{"compound": "ilmenite-type LN", "space_group": "R-3, #148", "system": "(0001) surface plane, 18.9 Å thick", "method": "HSE06@PBE", "computed E_gap [eV]": 5.91, "lab value": "bulk LiNbO3 (R3c): optical gap 3.85 eV (optical absorption)"}
{"compound": "low cristobalite (silicon dioxide)", "system": "(100) surface plane, 5.0 Å thick", "method": "HSE06", "computed E_gap [eV]": 7.61, "lab value": "bulk SiO2 (quartz, P3121): band gap 9.0 eV (approximate)"}
{"compound": "ordered Cd0.5Zn0.5S", "space_group": "R3m, #160", "system": "(11-20) surface plane, 5.9 Å thick", "method": "PBE+D3(BJ)", "computed E_gap [eV]": 2.09}
{"compound": "Si2CN4", "space_group": "Aea2", "system": "(100) surface, 13.8 Å film", "method": "HSE06@PBE", "computed E_gap [eV]": 5.14}
{"compound": "C54 titanium digermanide", "space_group": "Fddd, #70", "system": "(001) surface plane, 8.7 Å thick", "method": "PBE", "computed E_gap [eV]": 0.00, "lab value": "bulk TiGe2 (Fddd): band gap 0 eV (metallic, no gap)"}
{"compound": "BN", "space_group": "P-6m2", "system": "sheet, 2 layers", "method": "revPBE", "computed E_gap [eV]": 4.53, "lab value": "BN (P-6m2): optical gap 5.83 eV (film, 1 layer, UV-vis absorption)"}
{"compound": "PtZrS2Se2", "space_group": "Pm, #6", "system": "2D sheet, 2-layer slab", "method": "r2SCAN+D3(BJ)", "computed E_gap [eV]": 0.78}
{"compound": "PbZnSe2 (lead zinc selenide)", "space_group": "R3m, #160", "system": "2D sheet, 4-layer slab", "method": "HSE03", "computed E_gap [eV]": 0.95}
{"compound": "ordered InTe0.5Se0.5", "space_group": "R3m, #160", "system": "2D sheet, 2-layer slab", "method": "r2SCAN+D3(BJ)", "computed E_gap [eV]": 1.18}
{"compound": "3R-WS2", "space_group": "R3m", "system": "sheet, 2 layers", "method": "SCAN", "computed E_gap [eV]": 1.48, "lab value": "WS2 (R3m): optical gap 2.0 eV (nanostructure, 1 layer, 295 K, photoluminescence)"}
{"compound": "Ta-W compound TaW", "space_group": "Cmme, #67", "system": "(110) surface plane, 9.2 Å thick", "method": "r2SCAN", "computed E_gap [eV]": 0.00}
{"compound": "Zr5CN4", "space_group": "C2/m", "system": "(100) surface, 14.0 Å film", "method": "PBEsol", "computed E_gap [eV]": 0.00}
{"compound": "SnGe", "space_group": "P63mc", "system": "(10-10) surface, 3.7 Å film, hydrogen-capped", "method": "LDA", "computed E_gap [eV]": 1.24}
{"compound": "Sr-Hg compound SrHg", "system": "film, in (110) orientation,, around 8 Å in thickness", "method": "PBE", "computed E_gap [eV]": 0.00}
{"compound": "AlBN2", "space_group": "P3m1, #156", "system": "(11-20) surface plane, 8.6 Å thick", "method": "HSE06@PBE", "computed E_gap [eV]": 3.91}
{"compound": "diamond-cubic germanium", "method": "B3LYP", "remark": "doubtful: the run may have ended in a false, metastable or unconverged electronic or spin state", "computed E_gap [eV]": 0.00}
{"compound": "vacancy-ordered double perovskite cesium hexachlorostannate(IV)", "system": "(111) surface plane, 11.9 Å thick", "method": "PBEsol", "computed E_gap [eV]": 2.80, "lab value": "bulk Cs2SnCl6 (Fm-3m): optical gap 4.89 eV (powder, diffuse reflectance)"}
{"compound": "Si2GeSn", "space_group": "Pmma", "system": "(100) surface, 6.0 Å film, hydrogen-capped", "method": "PBE", "computed E_gap [eV]": 0.83}
{"compound": "alpha-aluminium", "system": "(111) surface plane, 21.0 Å thick", "method": "r2SCAN", "computed E_gap [eV]": 0.00, "lab value": "bulk Al (Fm-3m): band gap 0 eV (a metal, no gap)"}
{"compound": "ordered AlP0.5As0.5", "space_group": "R3m, #160", "system": "(11-20) surface plane, 7.9 Å thick", "method": "HSE06@PBE", "computed E_gap [eV]": 1.96}
{"compound": "monoclinic caustic soda", "system": "(010) surface plane, 6.7 Å thick", "method": "HSE06@PBE", "computed E_gap [eV]": 4.29}
{"compound": "wurtzite carborundum", "system": "(10-10) surface plane, 8.0 Å thick hydrogen-passivated film", "method": "LDA", "computed E_gap [eV]": 2.92, "lab value": "bulk SiC (2H, P63mc): band gap 3.2 eV"}
{"compound": "chromium trichloride (CrCl3)", "system": "2D sheet", "method": "SCAN", "computed E_gap [eV]": 3.10}
{"compound": "Bi4SSeTe4", "space_group": "C2/m", "system": "sheet, 2 layers", "method": "HSE06@PBE", "computed E_gap [eV]": 0.82}